Calculated properties

- PbSiAs2 in No. 160, biaxially strained by -1.5% in the (0001) plane: PBE+D3(BJ) (remark: doubtful) E(ε) − E(0) 0.632 meV atom⁻¹
- BaSrMg4Bi4 in P-3m1, +2.4% uniaxial strain along [1-100], other dimensions held: DFT-PBE (remark: doubtful: the gap is so narrow that the bands may be inverted) harmonic average of the effective mass of holes over crystal directions 0.068 mₑ
- Hg3Zn2CdS3Se3 in No. 157: RPBE harmonic average of the effective mass of holes over crystal directions 0.121 mₑ
- SnGe in F-43m: DFT-r2SCAN volume 29 Å^3/atom
- Ge3Si7 in Cm: Tersoff (force field) lowest zone-center optical phonon frequency (negative if imaginary) 139.2 cm^-1
- lanthanum rhodium arsenide (LaRh2As2) in No. 129, (001) in-plane biaxial strain of +1.5%, no out-of-plane cell relaxation: DFT-r2SCAN electronic DOS in a window of about ±0.2 eV centered on the Fermi energy 0.705 states/eV per atom, E(ε) − E(0) 7.427 meV atom⁻¹, average in-plane stress (tensile positive) 4.176 GPa
- germanium-III: optB88-vdW G_VRH 41.22 GPa, VRH-averaged elastic modulus E 97.63 GPa, νH 0.184, empirically predicted hardness HV 6.224 GPa, aggregate compressional wave velocity VP 4.411 km/s, S-wave velocity of the polycrystalline material 2.744 km/s; vs measured: Ge (Fd-3m): shear modulus 55.7 GPa (isotropic average), Young's modulus 133 GPa (polycrystal, 298 K), Knoop hardness 7.65 GPa, longitudinal speed of sound 5.18 km/s (293 K), transverse speed of sound 3.26 km/s; Ge (cubic, Fd-3m): Poisson's ratio 0.278
- iodine pentoxide (I2O5) in No. 14, biaxially strained by +1.5% in the (010) plane: HSE06@PBE calculated Eg (direct) 4.122 eV
- Ag-Cu-Al compound Ag3Cu3Al2 in No. 166: MACE-MPA-0 (machine-learned potential) lowest zone-center optical phonon frequency (negative if imaginary) 45.73 cm^-1
- Al8P3As5 in No. 6, -1.2% uniaxial strain parallel to [001]: DFT-PBEsol (remark: without LO-TO splitting) highest Γ-point phonon frequency 440 cm^-1
- rock-salt HfC in Fm-3m, +1.5% uniaxial strain along [001], other dimensions held: AM05 calculated E_gap 0.0 eV
- Mg8S7Se in No. 156, +0.5% uniaxial strain parallel to [0001]: DFT-PBEsol harmonic average of the effective mass of holes over crystal directions 0.700 mₑ, E(ε) − E(0) 0.117 meV atom⁻¹, uniaxial stress σ (positive in tension) 0.334 GPa
- thulium nickel silicide (TmNiSi) in No. 198: DFT-PBE formation energy from the elements -0.7 eV/atom
- W2Se3Te in No. 156, ordered, space group P3m1, 6% unlike pairs: PBE+D3(BJ) volume 21 Å^3/atom
- indium gallium aluminum oxide (In2GaAlO6) in No. 8: DFT-r2SCAN volume 12 Å^3/atom
- Li3AlAs2Mo2O14 in No. 2, under uniaxial strain of +2.4% in the [001] direction, other dimensions fixed: DFT-PBE E(ε) − E(0) 2.296 meV atom⁻¹, uniaxial stress σ (positive in tension) 3.011 GPa
- magnesium zinc telluride (MgZnTe2) in No. 160: WC calculated E_gap 1.6 eV
- 4H-silicon carbide in No. 186, P = 15 GPa: DFT-PBE (remark: without LO-TO splitting) highest Γ-point phonon frequency 956 cm^-1; vs measured: SiC (3-layer polytype, F-43m) at ambient pressure: highest zone-centre phonon 795 cm⁻¹ (Raman)
- IrPtCoAl3 in P4mm: MS2 calculated E_gap 0.0 eV
- tiemannite (mercury selenide), biaxially strained by -2.4% in the (111) plane: PBEsol+D3(BJ)-ATM volume 27 Å^3/atom; vs measured: unstrained HgSe (F-43m): volume 28.07 Å³/atom (diffraction)
- Cu-Zr compound CuZr in No. 63, biaxially strained by -3% in the (100) plane: PET-OMat-S (machine-learned potential) E(ε) − E(0) 12.38 meV atom⁻¹, average in-plane stress (tensile positive) -3.400 GPa
- Sn2SSe3 in No. 156: rev-vdW-DF2 volume 25 Å^3/atom
- hexagonal lanthanum oxide in No. 164, -1.5% uniaxial strain parallel to [1-100]: MACE-MPA-0 (machine-learned potential) lowest zone-center optical phonon frequency (negative if imaginary) 90.08 cm^-1
- magnesium zinc telluride (MgZn2Te3) in No. 156: HSE06@PBE calculated Eg (direct) 2.237 eV